In₂ZnIr₃ (P3̄m1) by HSE06, intrinsic part, bands filled at 300 K → HSE06 SHC 264 ħ/e S/cm, HSE06 spin Hall conductivity with spin polarization parallel to the spin current 6 ħ/e S/cm
Nd₃GdB₄O₁₂ (Pm) by PBEsol → full-QHA αV/3 at 300 K (PBEsol) 15.9 ppm/K, degree of cancellation of the positive part of the thermal expansion by negative-γ phonon modes at 300 K with the PBEsol functional 0.0 %
MgB₄ (magnesium tetraboride) (C2/m) by r2SCAN → volume 8.9 A^3/atom [measured: MgB4 (Pnma): volume = 9.04 Å³/atom (diffraction)]
NiRb₂Cl₆ (I4/mmm) by r²SCAN+rVV10 → volume 24.6 A^3/atom
GeNH₃F₂ (Cm) by HSE06+D3 → calculated direct gap Eg^dir 5.54 eV, crystallographic density Dx 2.60 g/cm3, E_hull (compound itself excluded from the hull) 104 meV per atom
BaNaP (P4/nmm) by r²SCAN+rVV10 → ε(0) 21.0
B19 AuCd (Pmma) by LDA → volume 17.6 A^3/atom [measured: volume = 18.27 Å³/atom (diffraction)]
Al₃LuO₆ (R3) by an independent-particle absorption spectrum (r²SCAN, shifted to HSE06's gap) → optical absorption coefficient α at 589 nm 0.00 per μm, birefringence at 589 nm 0.033, calculated offset of the absorption edge above Eg 0.11 eV
SnS₂ (stannic sulfide) (Fd3̄m) by r²SCAN+rVV10 (remark: without LO-TO splitting) → highest phonon wavenumber at q = 0 (without LO–TO splitting) 325 cm-1 [measured: SnS2 (P-3m1): highest zone-centre phonon = 339 cm⁻¹ (single crystal, room-temperature far-infrared reflectivity)]
NaBaCO₃F (P6̄m2) by HSE06 → calculated direct gap Eg^dir 5.39 eV
Zn₂BaGeSi (I4mm) by r2SCAN → electrical resistivity due to phonon scattering at 300 K in the direction of highest conductivity, calculated with r²SCAN 25.83 μΩ cm, ρ_max/ρ_min over crystal directions in r2SCAN 1.64, ρph(77 K) from Ziman's formula with r2SCAN 5.09 μΩ cm, temperature coefficient of resistivity (TCR) due to electron-phonon scattering at 300 K, calculated with r2SCAN 0.36 % per K, Drude mean free time of electrons at 300 K from the r2SCAN functional 12.6 fs, ħω_p (r²SCAN) 3.61 eV
AlY₂Si₃ (Imm2) by r2SCAN → ω_log (r2SCAN) 18.0 meV, clean-limit London penetration depth (r2SCAN) 56 nm, ξ0 (clean limit, r2SCAN) 325 nm, relative spread of the superconducting gap Δk across the Fermi surface in r2SCAN 25 %, electron–phonon coupling constant times mean square phonon energy in r2SCAN 347 meV²
Cu₂CsS₂ (I4/mmm), wavelength: 1400, thickness: 10 by r²SCAN, from the optical spectrum → intraband plasma energy ħω_p 2.39 eV
TlNa₂SbS₄ (P4̄2₁c) by r²SCAN+rVV10 → formation enthalpy -0.77 eV atom⁻¹
Ta₂SnBa₃O₉ (P6₃/m) by r²SCAN+rVV10 → volume 16.1 A^3/atom
Ca2InS2Br3 (C2/m) by r²SCAN+rVV10 → formation enthalpy -1.80 eV atom⁻¹
Lu₂PbO₂ (I4/mmm) by r²SCAN+rVV10 → volume 19.0 A^3/atom
Lu₂La₃Ge₃ (P6₃/mcm) by r2SCAN → volume 27.3 A^3/atom
TlICl₂ (R3̄m) by r²SCAN+rVV10 → calculated direct gap Eg^dir 2.31 eV
Ga2ZrCl6 (R-3) by rVV10 → crystallographic density Dx 3.04 g/cm3
Li3Cu4Se4 (C2/m) by r²SCAN+rVV10 → smallest principal plasma frequency ħω_p 0.79 eV, solar absorptance of a flat surface 69 %, plasmonic FOM (−Re ε/Im ε) at 633 nm 0.00, reflectance at 633 nm 24 %
MgCuSn (F-43m) by r2SCAN → formation enthalpy -0.19 eV atom⁻¹
Sn₃BaLi (I4mm) by r2SCAN → ρ(300 K) for 8 nm × 8 nm wire from r2SCAN 39.8 μΩ cm
K₂PoF₆ (P3̄1m) by r2SCAN → volume 19.4 A^3/atom